When the (10-10) surface of MnFeSi in P-62m (5.5 Å film) is calculated with DFT-PBEsol, the average distance from each atom to its closest neighbor is 2.326 angstrom, the film thickness (nucleus to nucleus) is 4.096 angstrom and the shortest interatomic distance is 2.259 angstrom.
When an indium substitutional on silicon in trigonal Pt6Ca2Si3 in P31m (1 out of 9) is calculated with DFT (r2SCAN), the a is 7.343 angstrom, the lattice parameter c is 4.212 angstrom, the mean dopant-site bond length (CN = 5) is 2.670 angstrom and the relative change in mean atomic volume is 1.959 %.
When a zirconium substitutional on calcium in infinite-layer CuCaO2 (1 out of 8) is calculated with vdW-DF-cx (remark: doubtful: it includes the strain energy of another functional's geometry), the substitution energy is -1.90 eV.
We ran DFT (r2SCAN) on MoPtPdNi in P4mm and found that its a is 2.722 angstrom, its lattice parameter c is 7.544 angstrom, its volumetric mass density is 13.55 g/cm³, its average distance from each atom to its closest neighbor is 2.617 angstrom and its shortest interatomic distance is 2.557 angstrom.
When a neutral Ag vacancy (5-fold site) in BaAg3In4 in P4/mmm (32-atom cell, from the pure elements) is calculated with MACE-MPA-0 (machine-learned potential), the formation energy is 0.60 eV.
When rhombohedral Co3IrZr2 in R-3m is calculated with DFT (LDA), the electronic DOS in a window of about ±0.4 eV centered on the Fermi energy is 1.251 states/eV per atom.
When a neutral native tellurium interstitial in rhombohedral RhTe6Cl3 in R-3c (40-atom supercell) is calculated with r²SCAN+rVV10, the calculated maximum bandgap in the neighbourhood of the Fermi energy is 1.134 eV and the calculated energy separation between the highest filled and lowest empty states is 1.134 eV.
When a neutral native tin interstitial in tetragonal Sn3GaMg4 in P4/mmm (32-atom simulation cell, with respect to the elemental phases) is calculated with hybrid DFT (HSE06) (remark: doubtful: it includes the strain energy of another functional's geometry), the formation energy is 0.93 eV.
We ran DFT (r2SCAN) on Zr3Mn3Ge2Si in P-62m (remark: doubtful) and found that its C44 is 106.4 GPa, its Voigt-Reuss-Hill Poisson ratio ν_VRH is 0.222, its longitudinal sound velocity v_l (polycrystalline) is 5.907 km s⁻¹, its polycrystalline shear wave velocity is 3.530 km s⁻¹ and its Debye temperature from elastic constants is 454.5 K.
When an antimony substitutional on arsenic in chalcopyrite cadmium tin arsenide (1 out of 16) is calculated with DFT-PBEsol, the calculated energy separation between the highest filled and lowest empty states is 0.000 eV.
When a tetragonal Ir4Ti4Zr5(101) slab in I4/m (7.9 Å thick) is calculated with MS1 (remark: doubtful: it includes the strain energy of another functional's geometry), the surface energy per unit area is 1.88 J/m².
We ran DFT-PBEsol on a monoclinic Ni6PdFe3(100) slab in P2_1/m (12.6 Å thick) and found that its electronic DOS in a window of about ±0.2 eV centered on the Fermi energy is 1.008 states/eV per atom, its spin polarization ratio near the Fermi energy is -70.64 % and its maximum local spin moment is 2.962 μ_B.
When a hexagonal Al3PtY3Ge2(10-10) slab in P-62m (18.0 Å thick) is calculated with DFT-PBEsol, the surface energy per unit area is 1.20 J/m².
We ran r²SCAN+D3(BJ) on trigonal Zr3SiS8 in P-3m1 and found that its heat of formation is -1.50 eV per atom.
When trigonal Sn2In6Mg in P-3m1 is calculated with DFT (LDA) (remark: doubtful), the electronic DOS in a window of about ±0.2 eV centered on the Fermi energy is 0.390 states/eV per atom.
We ran DFT (r2SCAN) on B substituting for O in Zr6NO in P-31c (1 in 4) and found that its a is 5.686 angstrom, its lattice parameter c is 10.53 angstrom, its mean dopant-site bond length (CN = 6) is 2.360 angstrom and its relative change in mean atomic volume is 1.555 %.
When a tetragonal CuIr4(101) slab in I4/m (9.6 Å thick) is calculated with hybrid DFT (HSE06), the calculated energy gap is 0.00 eV.
We ran HSEsol on a tetragonal SnCuPd(001) slab in I4/mmm (13.5 Å thick) and found that its calculated energy gap is 0.00 eV.
We ran SCAN+rVV10 on rhombohedral Hf4Ca3SrSb8 in R-3m and found that its electronic DOS in a window of about ±0.4 eV centered on the Fermi energy is 0.217 states/eV per atom.
When Ga substituting for Ge in PdGeS3 in C2/m (1 in 6) is calculated with DFT (LDA) (remark: doubtful: it includes the strain energy of another functional's geometry), the substitution energy is -0.03 eV.
When the neutral nickel vacancy in trigonal Cu2Ni in P-3m1 (in the copper-rich limit, using a cell of 27 atoms) is calculated with hybrid DFT (HSE06) (remark: doubtful: it includes the strain energy of another functional's geometry), the formation energy is -0.91 eV.
We ran WC on rocksalt chromium nitride in Fm-3m (remark: not the ground state) and found that its electronic DOS in a window of about ±0.4 eV centered on the Fermi energy is 1.031 states/eV per atom, its spin polarization ratio near the Fermi energy is 47.12 % and its maximum local spin moment is 1.719 μ_B. In the lab, it shows an ordered moment of 2.4 μB (for Cr, in the orthorhombic phase below the Néel point, by neutron diffraction).
We ran hybrid DFT (HSE06) on the neutral technetium vacancy (6-fold site) in C14 Laves phase Tc2Sc (36-atom supercell) and found that its electronic DOS in a window of about ±0.4 eV centered on the Fermi energy is 0.695 states/eV per atom.
When a cubic InAg2Ca(110) slab in Fm-3m (7.3 Å thick) is calculated with DFT (r2SCAN), the E_vac − E_F is 3.53 eV.